First-principles data

WC-type ZrSe (P-6m2) / HSE12s / calculated E_g: 0.00 eV
Na4K2I5Cl (C2/m, No. 12), +2.4% shear strain between [010] and [001] / GLLB-SC (remark: doubtful: the differences between the cells may be largely numerical noise or rounding) / calculated E_g: 6.70 eV
Sn3Cd3Se5Te (P4mm, No. 99), on the lattice of Sn3Ge3Se5Te / HSE06 hybrid DFT / calculated E_g: 0.00 eV
Au7Cu (I4/mmm, No. 139) / optB88-vdW / calculated E_g: 0.00 eV
MgPb3SnSe5 (R3m, No. 160) / HSE06 hybrid DFT / calculated E_g: 0.50 eV
NaFeP (P4/nmm, No. 129), at 3 GPa / r2SCAN meta-GGA / calculated E_g: 0.00 eV
CN2OSe2 (P212121, No. 19) / vdW-DF3-opt1 / calculated E_g: 1.13 eV
YNi2Zn (Pmma, No. 51) / GGA-PBEsol / calculated E_g: 0.00 eV
V6CrGe (Pm-3, No. 200), at 3 GPa / r2SCAN meta-GGA / calculated E_g: 0.00 eV
CoCuAuNi2 (P4mm, No. 99), -1.6% biaxial strain in the (001) plane / HSE06 hybrid DFT (remark: doubtful: the cell isn't fully relaxed) / calculated E_g: 0.00 eV
TaNbIr (Fmmm) / HSE06 hybrid DFT / calculated E_g: 0.00 eV
Ca2MoO5 (I4mm, No. 107) / r2SCAN meta-GGA / calculated E_g: 3.59 eV
Cu2CdSiS3Se (Cm, No. 8) / PBEsol0 / calculated E_g: 2.69 eV
Ba2OTe (P4/nmm), -2% biaxial strain in the (001) plane / HSE06 hybrid DFT / calculated E_g: 2.60 eV [experiment: unstrained Ba2OTe (P4/nmm): band gap = 2.93 eV (single crystal, optical absorption edge)]
Sr3AsClBr2 (P4/mmm, No. 123), +1% biaxial strain in the (001) plane, other dimensions held / r2SCAN meta-GGA / calculated E_g: 1.91 eV
2H-cuprous aluminate / GW (G0W0 from PBEsol) / calculated E_g: 3.07 eV